First-principles data

At the MACE-MPA-0 (machine-learned potential) level, PdRhAl4 intermetallic in P4/mmm (1/1 superlattice) shows a formation energy of -0.64 eV per atom. At the r2SCAN meta-GGA level, γ-TiAl in P4/mmm shows a volume of 16.1 A^3/atom. According to r2SCAN meta-GGA, In2Cu5Ir5 intermetallic in P2/c (2/2 superlattice) has an average distance between Cu and its 12 nearest neighbours of 2.727 Å and an average distance between Ir and its 12 nearest neighbours of 2.728 Å. According to HSE06 hybrid DFT, yttrium gallium silicide (YGaSi2) in P4/mmm has a formation energy of -0.31 eV per atom. According to SevenNet-0 (machine-learned potential), TaCo2 intermetallic in Fd-3m has a volume of 12.7 A^3/atom. In the lab, TaCo2 (Fd-3m) shows a volume of 12.59 Å³/atom (diffraction). According to MACE-MPA-0 (machine-learned potential), yttrium ruthenium zinc boride (Y2RuZnB) in P4/mmm has a B0 of 78 GPa. According to SevenNet-0 (machine-learned potential), CsRbH2Te2 in P21/m (2/2 superlattice) has a formation energy of -0.53 eV per atom. At the DFT (PBEsol) level, Mn4Fe2AlGa intermetallic in Pmmm (1/1 superlattice) shows an average distance between Al and its 12 nearest neighbours of 2.561 Å.